When PbGaTeO6 [P-31c] is calculated with DFT (r2SCAN), the volume is 12.8 Å³ per atom. We ran DFT (r2SCAN) on TiRhPdAl [I-4m2, #119] and found that its volume is 14.4 Å³ per atom. When Cs2TlInCl4 [P2/m] is calculated with r²SCAN+rVV10, the volume is 36.4 Å³ per atom. When C₁₃H₁₀ClNO [P-1, #2] is calculated with r²SCAN+rVV10, the volume is 9.7 Å³ per atom. In experiments on In(NH3)3Cl3 (P-1), the volume is 12.14 Å³/atom (293 K, diffraction). We ran r²SCAN+rVV10 on In(NH₃)₃Cl₃ [P-1, #2] and found that its volume is 11.6 Å³ per atom. When La₄RuSn₂ [C2/m, #12] is calculated with DFT (r2SCAN), the volume is 30.9 Å³ per atom. We ran DFT (r2SCAN) on NaCdGaF6 [P-31c] and found that its volume is 12.9 Å³ per atom. When K₂AuTlO [P2₁/m, #11] is calculated with r²SCAN+rVV10, the volume is 27.6 Å³ per atom.